{"compound": "BaSrGeO4", "space_group": "Pnma, orthorhombic", "method": "DFT (r2SCAN)", "mean atomic volume [A^3/atom]": 16.8}
{"compound": "LuCoScSbI2", "space_group": "R3m, rhombohedral", "method": "r²SCAN+rVV10", "mean atomic volume [A^3/atom]": 27.6}
{"compound": "scandium tungsten oxide Sc2WO6", "space_group": "P42/mnm, tetragonal", "method": "DFT (r2SCAN)", "mean atomic volume [A^3/atom]": 11.7}
{"compound": "neodymium zinc iodide Nd5Zn4I", "space_group": "P4/mmm, tetragonal", "method": "r²SCAN+rVV10", "mean atomic volume [A^3/atom]": 25.8}
{"compound": "(N2O)(CF4)2(PF5)5", "space_group": "Cm, monoclinic", "method": "r²SCAN+rVV10", "mean atomic volume [A^3/atom]": 13.5}
{"compound": "KSr7Ir4Ta4O24", "space_group": "P-1, triclinic", "method": "DFT (r2SCAN)", "mean atomic volume [A^3/atom]": 12.6}
{"compound": "intermetallic Ba2Mg3Bi3", "space_group": "P63/mcm, hexagonal", "method": "DFT (PBEsol)", "mean atomic volume [A^3/atom]": 34.6}
{"compound": "Al4Ge3O12", "space_group": "C2/m, monoclinic", "method": "hybrid DFT (HSE06)", "mean atomic volume [A^3/atom]": 9.6}
{"compound": "tungsten(VI) oxide (WO3)", "space_group": "P31m, trigonal", "method": "hybrid DFT (HSE06)", "mean atomic volume [A^3/atom]": 15.1, "expt.": "WO3 (P21/c): volume 13.24 Å³/atom (diffraction)"}
{"compound": "calcium zinc silicide CaZnSi", "space_group": "P63/mmc, hexagonal", "method": "DFT (r2SCAN)", "mean atomic volume [A^3/atom]": 21.0}
{"compound": "potassium tantalum nitride KTaN2", "space_group": "Cmce, orthorhombic", "method": "DFT (r2SCAN)", "mean atomic volume [A^3/atom]": 20.1}
{"compound": "tetragonal yttrium dicarbide", "space_group": "I4/mmm, tetragonal", "method": "rev-vdW-DF2", "mean atomic volume [A^3/atom]": 13.7, "expt.": "volume 13.95 Å³/atom (diffraction)"}
{"compound": "spinel zinc ferrite", "method": "r²SCAN+U", "mean atomic volume [A^3/atom]": 10.8, "expt.": "volume 10.74 Å³/atom (diffraction)"}
{"compound": "rubidium bismuth selenide RbBiSe2", "space_group": "R-3m, rhombohedral", "method": "r²SCAN+rVV10", "mean atomic volume [A^3/atom]": 31.6}
{"compound": "Pd2Au10Sn3", "space_group": "Cm", "method": "DFT (r2SCAN)", "mean atomic volume [A^3/atom]": 18.1}
{"compound": "NaY2Al7C7", "space_group": "P-3m1", "method": "DFT (r2SCAN)", "mean atomic volume [A^3/atom]": 12.8}